Calculated properties

crystal & symmetry & system & functional & remark & result & observed \\
\hline
Sc6AlB2Sb & P4/mmm & - & PBE & - & density of states within about 0.2 eV of the Fermi level 0.325 states/eV per atom & - \\
W6HgSiSe6 & P-6 & - & GFN1-xTB (tight binding) & - & theoretical band gap 0.0 eV & - \\
TiCo2Ni & P4/mmm & - & optB88-vdW & - & density of states within about 0.2 eV of the Fermi level 1.024 states/eV per atom; mean Fermi velocity 2.308 10⁵ m/s; spin polarisation near the Fermi level -43.45 %; largest spin moment on one atom 0.787 μB & - \\
CaTi4S8 & R-3m & - & r2SCAN+rVV10 & - & theoretical band gap 0.0 eV & - \\
SnGeBi4Se8 & - & sheet & HSE06+D3(BJ) & doubtful & electron affinity 5.7 eV & - \\
SiO2 & P6522 & - & Vashishta (force field) & - & volume 18 Å³/atom & SiO2 (P3121): volume 12.56 Å³/atom (diffraction) \\
hexagonal close-packed Y & - & - & r2SCAN & - & density of states within about 0.2 eV of the Fermi level 1.884 states/eV per atom; mean Fermi velocity 2.813 10⁵ m/s & - \\
Ge2Ga2Te5 & P-3m1 & - & rVV10 & - & density 5.961 g/cm³; mean distance to the nearest neighbour 2.884 Å; lattice constant a 4.198 Å; lattice constant c 16.84 Å; mean distance from the Te site to its first shell of neighbours 2.985 Å & - \\
FeNiCl4 & Cmmm & - & PBE & - & formation energy -0.7 eV/atom & - \\
Hf2WVO8 & C2/m & - & PBEsol & - & density of states within about 0.4 eV of the Fermi level 0.448 states/eV per atom; spin polarisation near the Fermi level 61.38 %; largest spin moment on one atom 2.109 μB & - \\
CsBiO2 & C2/c & - & PBE & - & theoretical smallest direct gap 2.396 eV & - \\
Ti5Nb2N7 & C2/m & 33% unlike-species pairs, C2/m ordering & LDA & - & formation energy -2.2 eV/atom & - \\
In5GaTe2Se4 & P3m1 & [11-20] axis strained uniaxially by +0.5% & PBE+D3(BJ) & doubtful: the gap is so narrow that the bands may be crossed or inverted & theoretical band gap 0.1 eV & - \\
Al3PAs2 & P3m1 & - & AM05 & - & mean electron effective mass 0.32 m_e & - \\
HfPtS4 & C2/m & - & PBE+D3(BJ) & - & hole mass (harmonic mean over directions) 0.870 m_e & - \\
NbSSe & P3m1 & - & LDA & - & volume 20 Å³/atom & - \\
CrB & Cmcm & [010] axis strained uniaxially by +2% & r2SCAN & - & theoretical band gap 0.0 eV & unstrained CrB (orthorhombic, Bf type, Cmcm): band gap 0 eV (metallic, no gap) \\
InAlO3 & R32 & - & PBE & - & lowest optical phonon at the zone centre (negative if imaginary) 142.9 cm⁻¹; mean electronic relative permittivity 4.165; long-wavelength refractive index (mean over directions) 2.041; birefringence (extraordinary less ordinary index) -0.076 & - \\
W2NbGeSi5 & Cm & - & PBEsol & doubtful: it includes the strain energy of another functional's geometry & formation energy -0.4 eV/atom & - \\
Co5Ni2SiGe3 & P-6m2 & - & PBEsol & - & formation energy -0.3 eV/atom & - \\
Na2TaNbO6 & P4/m & (001)-plane biaxial strain: +3%, cell clamped out of plane & PET-OMAD-S (machine-learned potential) & - & energy relative to the unstrained cell 17.87 meV/atom; mean in-plane stress, positive in tension 7.486 GPa & - \\
CsCl-type CdLa & Pm-3m & - & r2SCAN & - & elastic constant C44 32.48 GPa; Poisson's ratio (Hill average) 0.317; longitudinal speed of sound in a polycrystal 3.227 km/s; transverse speed of sound in a polycrystal 1.669 km/s; elastic Debye temperature 178.2 K & - \\
ordered Zr0.25Ti0.75O2 & C222 & [001] axis strained uniaxially by -0.8% & PBE & - & theoretical smallest direct gap 2.285 eV & - \\
epsilon-Cu3Sn & Pmmn & - & PBEsol & - & volume 14 Å³/atom & volume 14.05 Å³/atom (diffraction) \\
Ni5AuSn2 & Amm2 & - & PBEsol & - & volume 13 Å³/atom & - \\
YSc2InN4 & Pmm2 & - & PBEsol & - & mean electron effective mass 0.26 m_e & - \\
LiNaO & P4/nmm & -1.6% biaxial strain in the (001) plane & PBEsol & - & lattice constant a 3.310 Å; lattice constant c 5.405 Å; density 2.576 g/cm³; mean distance to the nearest neighbour 2.116 Å; shortest distance from Na to its first shell of neighbours 2.387 Å; longest distance from Na to its first shell of neighbours 3.018 Å & - \\
CuZr & Cm & (100) plane strained biaxially by -1.2% & PBEsol & - & density of states within about 0.2 eV of the Fermi level 0.986 states/eV per atom; energy relative to the unstrained cell 1.495 meV/atom; mean in-plane stress, positive in tension -1.211 GPa & - \\
RbBr & Fm-3m & on the lattice of KBr & PBE & - & hole mass (harmonic mean over directions) 1.260 m_e & - \\
wurtzite CdTe & - & (0001) plane strained biaxially by -1% & PBEsol & - & volume 33 Å³/atom & unstrained CdTe (F-43m): volume 34.01 Å³/atom (diffraction) \\
Cd2AsCl & R-3m & external pressure of 4 GPa & WC & - & density of states within about 0.2 eV of the Fermi level 0.206 states/eV per atom; mean Fermi velocity 6.076 10⁵ m/s & - \\
CuAu-I ordered GaInAs2 & P-4m2 & +1% biaxial strain in the (001) plane, other dimensions held & PET-OMat-S (machine-learned potential) & - & energy relative to the unstrained cell 1.918 meV/atom; mean in-plane stress, positive in tension 1.141 GPa & - \\